Calculated properties

Within GGA-PBEsol, AsBa4Br2Cl3 (space group Imm2) is found to have an electron effective mass m* of 0.49 m₀.
Within HSE, tetragonal HfZr<sub>3</sub>O<sub>8</sub> (space group I-42m, #121) (remark: doubtful: it includes the strain energy of another functional's geometry) is found to have a ΔE<sub>f</sub> of -3.6 eV per atom.
rhombohedral Mg<sub>4</sub>RhPd<sub>2</sub>Au (space group R-3m, #166) (-2% uniaxial strain along [0001]) was studied in r²SCAN+SOC, where its mean atomic volume equals 16 Å^3/atom.
Within GGA-PBEsol, LaTeO3F (space group P-1) is found to have a ΔE<sub>f</sub> of -2.5 eV per atom.
Within rev-vdW-DF2, hexagonal InAg (space group P6<sub>3</sub>/mmc, #194) is found to have a mean atomic volume of 23 Å^3/atom.
Within HSE, wolframite-type ScNbO<sub>4</sub> (space group P2/c, #13) is found to have a computed electronic band gap of 5.1 eV. As measured, it has an optical gap of 4.8 eV (from a fit with excitons, not a Tauc plot, at room temperature, by diffuse reflectance, on a powder).
CoCuAg8 (space group Cmmm) was studied in GGA-PBEsol (remark: not the ground state), where its DOS near E<sub>F</sub> (about ±0.2 eV) equals 0.534 states/eV per atom, its spin polarization around the Fermi energy equals -55.13 %, its VRH shear modulus G equals 41.78 GPa, its VRH Young's modulus equals 113.0 GPa, its highest spin moment of any atom equals 1.530 μB and its Poisson's ratio (Hill) equals 0.353.
tetragonal AgAl<sub>7</sub> (space group P4/mmm, #123) was studied in GGA-PBEsol, where its mean atomic volume equals 16 Å^3/atom.
Within r²SCAN, χ-WCo<sub>3</sub> (+3% biaxial strain in the (10-10) plane, other dimensions held) (remark: without LO-TO splitting) is found to have a highest optical phonon frequency at Γ of 284 cm⁻¹.
cassiterite (SnO<sub>2</sub>) (+2.4% uniaxial strain along [100]) was studied in r²SCAN, where its strain-induced change in total energy equals 2.786 meV/atom and its applied uniaxial stress (σ > 0 for tension) equals 3.129 GPa.
Within GGA-PBEsol, rhombohedral KBa<sub>2</sub>AgBr<sub>6</sub> (space group R3, #146) (remark: without LO-TO splitting) is found to have a highest optical phonon frequency at Γ of 141 cm⁻¹.
Within r²SCAN, monoclinic TaCoRh (space group C2/m, #12) (-0.5% biaxial strain in the (001) plane) is found to have a distance from Rh to its farthest first-shell neighbor of 2.777 Å and an out-of-plane strain normal to (001) of 0.443 %.
trigonal Ca<sub>2</sub>H<sub>2</sub>O<sub>2</sub>ClBr (space group P3m1, #156) was studied in GGA-PBEsol, where its elastic constant C<sub>13</sub> equals 27.76 GPa, its elastic constant C<sub>33</sub> equals 58.74 GPa, its elastic constant C<sub>44</sub> equals 16.86 GPa, its Poisson's ratio (Hill) equals 0.303, its aggregate compressional wave velocity V<sub>P</sub> equals 4.911 km/s and its v<sub>t</sub> (polycrystal) equals 2.609 km/s.
HfS (space group P63mc) was studied in MACE-MPA-0 (machine-learned potential), where its ΔE<sub>f</sub> equals -1.0 eV per atom.
Within HSE, tetragonal Al<sub>4</sub>NAs<sub>2</sub>P (space group I-4, #82) is found to have a ΔE<sub>f</sub> of -0.7 eV per atom.
orthorhombic TaMoAuPt (space group Pmmm, #47) (on the lattice of TaMoRhPt) was studied in PET-OMat-S (machine-learned potential), where its wavenumber of the lowest-lying optical phonon at the Brillouin zone centre (negative if imaginary) equals 100.6 cm⁻¹.